Computed values

Task: estimate the PET-OMat-S (machine-learned potential) result for NbTaCrN3 [No. 156].
Answer: ΔH_f -0.77 eV atom⁻¹

Task: estimate the PET-OMAD-S (machine-learned potential) result for PbCu2BeSe4 [No. 121].
Answer: lowest zone-centre optic mode frequency (negative when imaginary) 58.20 cm⁻¹

Q: What does r2SCAN give for guanajuatite (Bi2Se3) (shear strain of +2.25% between the [010] and [001] directions)?
A: The electron effective mass m* is 0.30 m_0.
Measurements on unstrained Bi2Se3 (R-3m) find an electron mass of 0.16 m_e (density-of-states, from transport, extrapolated to band edge).

Q: What does SCAN0 give for AgBa2SbO6 [No. 87] (+2.4% [001] uniaxial strain)?
A: The computed E_g (direct) is 3.212 eV.

Q: What does PBEsol give for Al3Co4Ti2 [No. 164]?
A: The density of states within about 0.2 eV of the Fermi energy is 0.617 states/eV per atom, the spin polarization ratio near the Fermi energy is 36.97 %, the VRH shear modulus G is 52.71 GPa, the Hill-averaged Young's modulus is 143.8 GPa, the C11 is 312.5 GPa and the C12 is 140.6 GPa.

Task: estimate the GFN1-xTB (tight binding) result for laitakarite (Bi4Se3) [No. 166] (+1.2% [0001] uniaxial strain).
Answer: cell volume per atom 27.5 Å3/atom
Experimentally, unstrained Bi4Se3 (R-3m) has a volume of 30.08 Å³/atom (diffraction).

Task: estimate the HSE06+D3(BJ) result for C8H5ClAs4 [P-1].
Answer: computed band gap 2.11 eV

Q: What does PBEsol+DMFT give for AgIn4Ni [No. 123]?
A: The maximum long-time d-shell magnetic moment in the paramagnetic phase is 0.055 μ_B, the highest instantaneous on-site magnetic moment of the d electrons is 0.928 μ_B and the quasiparticle mass enhancement is 1.104.

Q: What does r2SCAN+rVV10 give for GeH4 [No. 15]?
A: The volumetric mass density is 2.132 g/cc, the ⟨d_NN⟩ is 1.294 angstrom, the unit-cell parameter c is 4.675 angstrom, the conventional-cell β is 97.02 ° and the shortest interatomic distance involving Ge is 1.660 angstrom.

Task: estimate the Tersoff (force field) result for 87R-SiC [R3m] (-0.75% uniaxial strain along [1-100]).
Answer: total energy per atom referenced to zero strain 0.823 meV per atom and uniaxial stress (tension positive) -3.393 GPa

Q: What does r2SCAN+rVV10 give for C7H5Br2NO2 [P-1]?
A: The reciprocal of the direction-averaged inverse hole effective mass is 2.601 m_0.

Task: estimate the HSE06 result for Cu3Ag3Co2 [No. 38] (shear strain of +3% between the [010] and [001] directions).
Answer: computed band gap 0.00 eV

Q: What does optB88-vdW give for CsBH2F2 [No. 1]?
A: The electron effective mass m* is 0.99 m_0.

Task: estimate the HSE12s result for Fe2Pt3Pd7 [C2/m] (+3.6% shear strain between [010] and [100]).
Answer: magnetic moment per atom 0.94 μB per atom

Q: What does PET-OMat-S (machine-learned potential) give for Ti3VRh4 [I4/mmm]?
A: The cell volume per atom is 14.7 Å3/atom.

Task: estimate the HSE06 result for CoV4Nb [No. 216] (remark: doubtful: it includes the strain energy of another functional's geometry).
Answer: ΔH_f 0.15 eV atom⁻¹